DFT results

We ran DFT-PBEsol on gray antimony (Sb) (-1% (11-20) biaxial strain) (remark: without LO-TO splitting) and found that its maximum zone-center phonon frequency (no LO-TO splitting) is 138 1/cm. In the lab, unstrained Sb (rhombohedral beta-phase (grey arsenic type), R-3m) shows a highest zone-centre phonon of 149.2 cm⁻¹ (Raman spectroscopy). When Zr2Fe2Al (Immm) (-1.5% uniaxial strain along [100]) is calculated with HSE12, the computed E_gap is 0.00 eV. We ran DD-r2SCANH on B1 ZnO and found that its computed E_gap is 3.19 eV. In experiments on ZnO (P63mc), the band gap is 3.37 eV (powder, 10 K, photoluminescence). We ran DFT-HSE06 on Pb3ZnS2Te2 (R3m, rhombohedral) and found that its computed E_gap is 1.26 eV. We ran SevenNet-0 (machine-learned potential) on ZnCrO3 (R-3) (remark: without LO-TO splitting) and found that its maximum zone-center phonon frequency (no LO-TO splitting) is 546 1/cm. We ran PET-MAD-S 1.6 (machine-learned potential) on La2Pt4Zn3Ag (C222) and found that its mean atomic volume is 19.7 Å³ per atom. We ran DFT-PBEsol on ScRh2Pt (P4/mmm, tetragonal) and found that its bulk resistivity × MFP, directional mean is 7.194 10⁻¹⁶ Ω m², its resistivity–mean free path product in the basal plane is 7.209 10⁻¹⁶ Ω m², its bulk resistivity × MFP, c direction is 7.165 10⁻¹⁶ Ω m², its Poisson's ratio (Voigt–Reuss–Hill average) is 0.278, its longitudinal wave speed c_L in a polycrystal is 5.446 km s⁻¹ and its isotropic aggregate V_S is 3.020 km s⁻¹. We ran DFT-HSE06 on CsKS2 (Imm2) and found that its mean atomic volume is 39.2 Å³ per atom. When La5YAl2C2 (I4/mmm) is calculated with SCAN+rVV10, the near-Fermi-level density of states (DOS, window half-width ≈ 0.4 eV) is 0.631 states/eV per atom. We ran DFT-HSE06 on MgSrCu2 (P6_3/mmc, hexagonal) and found that its near-Fermi-level density of states (DOS, window half-width ≈ 0.2 eV) is 0.426 states/eV per atom. We ran DFT-PBEsol on Ca3MgTe4 (P-43m, cubic) and found that its mean atomic volume is 40.6 Å³ per atom. When In2BNSb2 (Cm, monoclinic) is calculated with DFT-r2SCAN, the density ρ is 6.252 g/cm^3, the nearest-neighbor distance averaged over all atoms is 2.044 Å, the lattice parameter a is 12.88 Å, the lattice constant b is 3.889 Å, the unit-cell edge length c is 5.769 Å and the lattice parameter β (conventional cell) is 113.7 degrees. We ran DFT-PBEsol on Hf4ZnSnO2 (P-6m2) and found that its mean atomic volume is 15.8 Å³ per atom. When AuBi (Cmcm, orthorhombic) is calculated with DFT-PBEsol (remark: without LO-TO splitting), the maximum zone-center phonon frequency (no LO-TO splitting) is 153 1/cm. When Sr2CoAuN (P4/mmm, tetragonal) is calculated with PET-OMat-S (machine-learned potential) (remark: without LO-TO splitting), the maximum zone-center phonon frequency (no LO-TO splitting) is 737 1/cm. When FrFeF6 (R-3) is calculated with SCAN+rVV10 (remark: doubtful), the electron effective mass is 5.78 mₑ.